Simulation summary

hexagonal lithium iodate was studied in PET-OMAD-S+D3(BJ) (machine-learned potential), where its V/N equals 12.0 Å^3/atom. Experiment gives it a volume of 13.44 Å³/atom (diffraction).
CsKAg2ZrS4 (space group P2) was studied in DFT (PBEsol), where its V/N equals 26.9 Å^3/atom.
Within HSE06 hybrid DFT, PdCoGe4 (space group R-3m) (-2% biaxial strain in the (0001) plane) is found to have a V/N of 15.8 Å^3/atom.
Ga3Mg (space group Pm-3m) was studied in PET-OMAD-S (machine-learned potential), where its V/N equals 17.7 Å^3/atom.